First-principles data

Crystal; Symmetry; Case; Method; Remark; Volume [Å³ per atom]; experimental value
C14 HfOs2; -; +0.75% [11-20] uniaxial strain; r2SCAN meta-GGA; -; 16.6; -
anatase titania; -; external pressure of 6 GPa; GFN1-xTB (tight binding); -; 9.7; TiO2 (I41/amd) at ambient pressure: volume 11.17 Å³/atom (diffraction)
O4SeTi; P2/m, no. 10; external pressure of 7.5 GPa; PET-OMat-S (machine-learned potential); -; 10.9; -
niobia; Pbam, no. 55; external pressure of 10 GPa; PET-MAD-S 1.6 (machine-learned potential); -; 11.7; Nb2O5 (C2/c) at ambient pressure: volume 11.91 Å³/atom (diffraction)
Ge3Ni4Pt4Ti5; Pm, no. 6; -; MACE-MPA-0 (machine-learned potential); -; 14.6; -
Ti3TaCo12; R-3m; +2.4% biaxial strain in the (0001) plane; DFT-LDA; -; 11.1; -
O8Si3Ti; Immm, no. 71; -; r2SCAN meta-GGA; -; 8.5; -
niobium monoarsenide; Fm-3m, no. 225; -; DFT (PBE); -; 18.5; NbAs (I41md): volume 17.39 Å³/atom (diffraction)
CoPt2NiSi4; Pm; -1% biaxial strain in the (010) plane; r2SCAN meta-GGA; -; 13.3; -
barium titanium oxide; Amm2, no. 38; -1.5% [001] uniaxial strain; DFT-LDA; -; 12.2; unstrained BaTiO3 (Amm2): volume 12.87 Å³/atom (diffraction)
S5Ta2; Cmmm, no. 65; external pressure of 3 GPa; DFT-LDA; -; 22.3; -
yttrium(III) iodide; C2/m, no. 12; -; PBE+D3(BJ); -; 41.7; YI3 (R-3): volume 42.23 Å³/atom (293 K, diffraction)
MgScYO4; Aem2; at 3 GPa; r2SCAN meta-GGA; -; 11.5; -
GaInO3; R32, no. 155; -; DFT (PBEsol); -; 11.1; GaInO3 (P63/mmc): volume 11.42 Å³/atom (diffraction)
TiMo2SiC4; P3m1; P3m1 order with 20% unlike pairs; SevenNet-l3i5 (machine-learned potential); doubtful: it relaxed to a cell whose proportions differ from the given one's by over 8%; 12.4; -
Cs2SrSnCl6; P4/mmm; -; DFT (PBEsol); -; 34.7; -
NbS2Se2W; P-6m2, no. 187; -; PBE+D3(BJ); -; 19.2; -
Eu4MgN6Si2; Fddd, no. 70; -; PBE+U; -; 15.5; -
NaO6SrTa2; Cmmm, no. 65; -; DFT-LDA; -; 12.3; -
Ni7Sc2Si2Sm2; Pbam, no. 55; -; DFT (PBE); -; 15.5; -
BiO2; P42/mnm; +1.2% uniaxial strain along [001]; r2SCAN meta-GGA; -; 15.4; unstrained BiO2 (P21/m): volume 23.80 Å³/atom (298 K, diffraction)
cubic tin monotelluride; -; -; rSCAN; -; 32.4; volume 31.55 Å³/atom (diffraction)
LaO6TaTi; Pna21, no. 33; -2.25% isotropic strain within the (001) plane; PET-OMAD-S+D3(BJ) (machine-learned potential); -; 12.1; -
cupric sulfide; P42/mmc, no. 131; -; MACE-MPA-0 (machine-learned potential); -; 18.0; CuS (P63/mmc): volume 16.97 Å³/atom (diffraction)